Computed values

zinc silicon nitride (ZnSiN2) in I-42d, +3% biaxial strain in the (110) plane, other dimensions held | r2SCAN0 | theoretical direct band gap 5.527 eV
Al1 B2 N3 in P-4m2, +1% biaxial strain in the (001) plane | OFR2 | theoretical direct band gap 3.350 eV
Ag1 Cu2 P1 S4 in Pmn21, +0.8% uniaxial strain along [010] | r2SCANh | theoretical direct band gap 2.394 eV
Cs1 In1 O8 W2 in P-3m1 | SG4 | theoretical direct band gap 4.765 eV
CdSbP in I212121, on the lattice of CdAsP | HSEsol | theoretical direct band gap 1.358 eV
corundum-type gallia, -3.6% biaxial strain in the (10-10) plane, other dimensions held | DFT-HSE06 | theoretical direct band gap 5.681 eV; vs experiment: unstrained Ga2O3 (corundum, R-3c): smallest direct gap 5.32 eV
Al2 Ga1 In1 P4 in P3m1 | HISS | theoretical direct band gap 2.329 eV
Cd3 Hg2 S5 in R3m, -3% uniaxial strain along [0001] | PBEsol+D3 | theoretical direct band gap 0.414 eV
barium hexafluoropalladate (BaPdF6) in Fm-3m | HSE12s | theoretical direct band gap 5.319 eV | hole effective mass m_h* harmonically averaged over directions 7.992 m_e | polycrystalline shear modulus in the Voigt-Reuss-Hill approximation 15.17 GPa | E_Hill 40.87 GPa | C11 111.0 GPa | C12 11.24 GPa
Ag2 Mg2 P4 Sr3 in P-3m1, -1% biaxial strain in the (10-10) plane | DFT-r2SCAN | theoretical direct band gap 1.012 eV
silver aluminum disulfide (AgAlS2) in P3m1, +1.12% shear strain between [0001] and [11-20] | PBEsol+D3(BJ) | theoretical direct band gap 1.880 eV; vs experiment: unstrained AgAlS2 (chalcopyrite, I-42d): band gap 3.13 eV
ilmenite-type cadmium metastannate | LAK | theoretical direct band gap 2.150 eV; vs experiment: band gap 3.07 eV (ilmenite)
LiTlCd2F4Cl2 in I4mm, at 1 GPa | DFT (LDA) | theoretical direct band gap 3.141 eV
Cd4 Mg1 Se4 Te1 in Imm2 | DFT-HSE06 | theoretical direct band gap 1.557 eV
CaHgCl2 in R-3m, +2.25% shear strain between [0001] and [11-20] | DFT-PBEsol | theoretical direct band gap 3.301 eV
Na2HgBr2I2 in P1, on the lattice of Ag2HgBr2I2 | HSE03+SOC | theoretical direct band gap 2.819 eV
S4 Se1 Sn1 in P2/m, at 2 GPa | PBE0 | theoretical direct band gap 2.721 eV
Cd2ZnSe3 in Cmc21, on the lattice of Cd2ZnS3 | DFT-PBEsol | theoretical direct band gap 1.037 eV; vs experiment: unstrained Cd2ZnSe3 (alloy, P63mc): band gap 1.99 eV (295 K, photoluminescence)
layered lithium cobaltate in R-3m | GLLB-SC | theoretical direct band gap 2.635 eV
Na3ScO3 in Pm-3m | DFT-r2SCAN | theoretical direct band gap 2.647 eV
B7 N4 P3 in I-4m2, at 4.5 GPa | PBEsol+D3(BJ) | theoretical direct band gap 0.577 eV
Cs2PoBrCl5 in I4mm, +3% biaxial strain in the (100) plane | DFT-HSE06 | theoretical direct band gap 4.162 eV
Al1 N3 Sc2 in Pmmm | RS-DDH | theoretical direct band gap 1.324 eV
red zinc diphosphide, +3% biaxial strain in the (001) plane, other dimensions held | r2SCAN+D3(BJ) | theoretical direct band gap 1.620 eV; vs experiment: unstrained ZnP2 (P43212): smallest direct gap 2.46 eV (at an unstated temperature)
Cl6 In2 Na1 Sc1 in R3 | evGW@r2SCAN | theoretical direct band gap 6.512 eV
F2 O1 Se2 Sr2 Zn2 in I4/mmm, on the lattice of Ba2Zn2OSe2F2 | sX-LDA | theoretical direct band gap 2.978 eV
Ga4AlAs3N2 in C2, at 4 GPa | DFT-HSE06 | theoretical direct band gap 1.682 eV
Al1 As2 B1 in P-4m2 | HSE12s | theoretical direct band gap 1.265 eV
MgCd2O3 in P3m1 | r2SCAN0 | theoretical direct band gap 2.527 eV
magnesium niobate (MgNb2O6) in P21/c | DFT-HSE06 | theoretical direct band gap 4.503 eV; vs experiment: MgNb2O6 (Pbcn): optical gap 4.2 eV (single crystal, 15 K, optical absorption edge)
Mg1 Se3 Te2 Zn4 in R3m, -1% biaxial strain in the (0001) plane | RS-DDH+SOC | theoretical direct band gap 1.302 eV
In1 N1 O1 Zn1 in Pmc21 | vdW-DF3-opt1 (remark: doubtful: the gap is so narrow that the bands may be crossed or inverted) | theoretical direct band gap 0.153 eV